{"compound": "rhombohedral Co5CrO8", "space_group": "#166", "method": "r2SCAN", "magnetic moment per atom [μB/atom]": 0.00}
{"compound": "CaCu3Ti4O12", "space_group": "Im-3", "system": "+1.5% biaxial strain in the (111) plane, other dimensions held", "method": "PBEsol", "magnetic moment per atom [μB/atom]": 0.15}
{"compound": "orthorhombic BaSrRu2O6", "space_group": "#38", "system": "+1.5% uniaxial strain along [100]", "method": "PBE", "remark": "doubtful", "magnetic moment per atom [μB/atom]": 0.07}
{"compound": "monoclinic MgCoMo2O8", "space_group": "#12", "method": "PBE+U", "magnetic moment per atom [μB/atom]": 0.25}
{"compound": "monoclinic Fe2CrO4", "space_group": "#15", "system": "on the lattice of Mn2CrO4", "lab value": "unstrained Fe2CrO4 (spinel, Fd-3m): saturation moment per atom 0.29 μB (approximate)", "method": "PBEsol", "magnetic moment per atom [μB/atom]": 0.35}
{"compound": "tetragonal Pt2CoNi", "space_group": "#119", "method": "revPBE", "magnetic moment per atom [μB/atom]": 0.81}
{"compound": "trigonal Ce2YScO6", "space_group": "#156", "system": "at 4 GPa", "method": "PBE", "magnetic moment per atom [μB/atom]": 0.20}
{"compound": "stannite Cu2FeSnS4", "system": "+4.5% uniaxial strain along [110], other dimensions held", "method": "PBE", "magnetic moment per atom [μB/atom]": 0.49}
{"compound": "tetragonal Pb2TiMnO6", "space_group": "#123", "method": "TPSS", "magnetic moment per atom [μB/atom]": 0.30}
{"compound": "rhombohedral RuCo3Si4", "space_group": "#146", "system": "+2% biaxial strain in the (0001) plane", "method": "r2SCAN", "magnetic moment per atom [μB/atom]": 0.16}
{"compound": "monoclinic LiVTe3O12", "space_group": "#3", "method": "PBE+U", "magnetic moment per atom [μB/atom]": 0.00}
{"compound": "cubic Mn3AlC", "space_group": "#221", "system": "at 5 GPa", "lab value": "Mn3AlC (Pm-3m) at ambient pressure: saturation moment per atom 0.726 μB (powder, 77 K, Faraday balance)", "method": "RPBE", "magnetic moment per atom [μB/atom]": 0.80}
{"compound": "orthorhombic MgFeO2", "space_group": "#47", "system": "+0.5% biaxial strain in the (001) plane", "method": "PBE", "magnetic moment per atom [μB/atom]": 0.00}
{"compound": "monoclinic Li2IrO3", "space_group": "#12", "system": "+3% uniaxial strain along [001], other dimensions held", "method": "HSE06@PBE", "magnetic moment per atom [μB/atom]": 0.17}
{"compound": "monoclinic Ti2NbVO8", "space_group": "#12", "system": "at 6 GPa", "method": "PBEsol", "magnetic moment per atom [μB/atom]": 0.17}
{"compound": "orthorhombic RbTlCrF6", "space_group": "#74", "method": "r2SCAN", "magnetic moment per atom [μB/atom]": 0.31}